Simulation summary

crystal & space group & system & theory & remark & result & experiment \\
\hline
Pb₃S₂Se & No. 11 & - & DFT-r2SCAN & doubtful & directional harmonic mean hole mass ⟨1/mh*⟩⁻¹ 0.146 m₀ & - \\
Sc2Zn3Al & P63/mmc & (10-10) surface, 13.6 Å film & MS-B86bl & - & DOS near EF (about ±0.2 eV) 0.853 states/eV per atom & - \\
Cu₅Al & No. 189 & - & DFT-PBEsol & - & theoretical energy band gap 0.00 eV & - \\
rock-salt PbSe & No. 225 & - & DFT (LDA) & - & mean atomic volume 27.7 Å³/atom & volume = 28.71 Å³/atom (diffraction) \\
L12 TaCo₃(311) surface & No. 221 & 5.4 Å film & optB88-vdW & - & workfunction 4.23 eV & - \\
MgCd₅STe₅ & No. 156 & V_Cd[0] center (site 2 of 5), 36-atom cell & DFT-PBEsol & doubtful & total spin magnetic moment of the cell 0.214 Bohr magnetons; maximum local spin moment 0.034 Bohr magnetons & - \\
MgHf₁₂In₃ & No. 123 & Zr_Hf center (site 4 of 5), 4.17% Zr & DFT-r2SCAN & - & DOS near EF (about ±0.4 eV) 0.811 states/eV per atom & - \\
CdHgZn₂S₄ & No. 6 & Ga_Cd center, 1 in 4 & r²SCAN-L & - & theoretical largest gap near EF 1.019 eV; theoretical E_LUMO − E_HOMO 0.000 eV & - \\
ScAg₈Zn₂(110) surface & No. 12 & 11.9 Å film & DFT-HSE06 & - & workfunction 4.00 eV & - \\
Ca₃SeC₃ & No. 187 & - & DFT-r2SCAN & - & strong-absorption onset (α = 10 μm⁻¹) 2.288 eV; reflectivity R(λ = 589 nm) 24.37 %; refractive index at a wavelength of 589 nm 2.950; optical constant k at λ = 589 nm 0.024; refractive index at a wavelength of 193 nm 2.069; optical constant k at λ = 193 nm 1.492 & - \\
CdZn₃Se₂Te₂ & No. 25 & As_Se center (next to 4 Zn), 1 in 8 & DFT-HSE06 & - & theoretical largest gap near EF 1.581 eV; theoretical E_LUMO − E_HOMO 0.000 eV & - \\
Ba₂AgO₆I & No. 148 & Br_I center, 1 in 4 & DFT-PBEsol & - & substitution energy 3.64 eV & - \\
Sc2CuGa2 & P4/mbm & neutral Ga vacancy, 30-atom cell & DFT-HSE06 & - & DOS near EF (about ±0.4 eV) 0.466 states/eV per atom & - \\
ScNiSn(110) surface & No. 216 & 6.5 Å film & DFT-PBEsol & - & workfunction 3.89 eV & - \\
In5Al3Sb8 & Pm & neutral Sb vacancy (site 5 of 8), 32-atom cell, from the pure elements & DFT-PBEsol & - & formation energy 2.15 eV & - \\
In₆Ga₂TeSe₇ & No. 8 & ultrathin sheet, 2 layers & HSE12 & - & theoretical minimum direct band gap 2.126 eV & - \\